Within vdW-DF3-opt1, CuNi$_{2}$Sc$_{3}$ (P$\bar{3}$m1) (-2.4% biaxial strain in the (0001) plane) is found to have a calculated VBM–CBM gap of 0.0 eV.
Within DFT (r2SCAN), RbYS2 (R-3m) (+3.6% shear strain between [11-20] and [0001]) is found to have a calculated VBM–CBM gap of 2.7 eV. In experiments on RbYS2 (R-3m), the band gap is 4.04 eV (doped, band edge in photoluminescence excitation).
Within hybrid DFT (HSE06), Sn$_{3}$Ga$_{5}$ (P4/mmm) (remark: doubtful: it relaxed to a cell whose proportions differ from the given one's by over 8%) is found to have a calculated VBM–CBM gap of 0.0 eV.
Within DD-RSH-CAM, NbHf$_{2}$AlO$_{8}$ (I$\bar{4}$m2) (-0.8% biaxial strain in the (001) plane) is found to have a calculated VBM–CBM gap of 5.2 eV.
FeBe$_{4}$Ge (F$\bar{4}$3m) was studied in optPBE-vdW, where its calculated VBM–CBM gap equals 0.0 eV.
In$_{3}$BN$_{2}$P$_{2}$ (P3m1) (at 3 GPa) was studied in hybrid DFT (HSE06), where its calculated VBM–CBM gap equals 0.0 eV.
AgCu$_{2}$Au (P4/mmm) was studied in HSE12s, where its calculated VBM–CBM gap equals 0.0 eV.
Within hybrid DFT (HSE06), Cd$_{3}$GeS$_{3}$Te (Amm2) (-4.5% biaxial strain in the (001) plane) is found to have a calculated VBM–CBM gap of 1.5 eV.